Computed values

Compound  Space group  Functional  Result  measured
Sn₂CaS₅  P1̄  r2SCAN+rVV10  tin 5s occupation number per atom 1.2; centre of gravity of the occupied Sn 5s states with respect to the top of the valence band -8.24 eV; tin 5p occupation number per atom 2.0; sulfur 3p occupation number per atom 4.8; centre of gravity of the occupied S 3p states with respect to the top of the valence band -2.12 eV  -
C₄H₄AgF₄N₂NbO  Cmce  r2SCAN+rVV10  ∂Eg/∂p -118 meV/GPa; computed derivative of the band gap with respect to ln V 3.27 eV; computed slope of the minimum direct gap vs. ln(V/V0) 3.27 eV; bulk modulus B 27.7 GPa  -
BaMnH2Cl8  C2/m  r2SCAN+U+rVV10  mean atoms-in-molecules (AIM) charge on Ba 1.66 e; mean atoms-in-molecules (AIM) charge on Mn 1.66 e; mean atoms-in-molecules (AIM) charge on H 0.42 e; mean atoms-in-molecules (AIM) charge on Cl -0.52 e  -
ZnCuZr  P6̄m2  r2SCAN  ρλ figure of merit along the worst transport axis 20.2 ×10⁻¹⁶ Ω m²  -
LuCm(PO₄)₂  I4̄m2  r2SCAN  M_tot 7 μB per formula unit; μ0M 0.56 T  -
Ba2Ti6O11N2  Cm  r2SCAN  energy above the ground-state hull 16 meV per atom; cohesive energy per atom 6.57 eV per atom; calculated density 4.73 g/cc  -
SnZn₂La₅  I4/mcm  r2SCAN  atomic volume 31 A^3/atom  volume = 31.06 Å³/atom (293 K, diffraction)
Ba8PdPt2Au  P2/m  r2SCAN  plasma frequency 1.86 eV; root-mean-square Fermi velocity 3.72 ×10⁵ m/s; product of resistivity and mean free path 55.5 ×10⁻¹⁶ Ω m²; lowest Drude plasma frequency 1.78 eV; max. plasma freq. 1.92 eV; ρλ along the most favorable axis 52.0 ×10⁻¹⁶ Ω m²  -
AlNi₇Ca₂P₃  I4̄m2  r2SCAN  hyperbolic bandwidth 0.20 eV; mean ε2 over 800–2500 nm (interband only, no Drude term) 33  -
W4Mo4Cr  Fmmm  r2SCAN  main component Vzz of the EFG tensor at Mo 0.49 ×10²¹ V/m²; (Vxx − Vyy)/Vzz at the Mo site 0.56; Mo quadrupolar coupling constant CQ (absolute value) 0.260 MHz; highest-frequency Mo NQR line 0.074 MHz; main component Vzz of the EFG tensor at Cr 0.25 ×10²¹ V/m²; (Vxx − Vyy)/Vzz at the Cr site 0.91  -
AuHoO₃  P2₁/m  r2SCAN  effective mass of electrons along the crystallographic b axis 0.89 m0; electron m* at 11° relative to [101̄] 0.95 m0; effective mass of conduction electrons along a direction inclined 20° to the reciprocal lattice vector a* 2.3 m0  -
NbRuSr₂O₆  P4/mmm  r2SCAN  net spin moment 0.1 μB per atom  -
AlLa₂Ca  P4/mmm  r2SCAN  real part of the dielectric function at 633 nm -7.9; ε″(633 nm) 16  -
CuIr₂Mg  C2/m  r2SCAN  reflectance at 450 nm 61 %; reflectance at 550 nm 58 %; reflectance at 633 nm 63 %; reflectance at 650 nm 63 %  -
Pt₃Ca₂Ge₂  C2/m  r2SCAN  platinum 5d occupation number per atom 9.1; occupied Pt 5d band centre relative to EF -3.48 eV; germanium 4s occupation number per atom 1.6; occupied Ge 4s band centre relative to EF -9.12 eV; germanium 4p occupation number per atom 3.1; occupied Ge 4p band centre relative to EF -3.75 eV  -
Bi₅Ba₈F  I4̄  r2SCAN+rVV10  average Bader volume of Ba 32.4 Å^3; average Bader volume of Bi 57.9 Å^3; average Bader volume of F 26.4 Å^3  -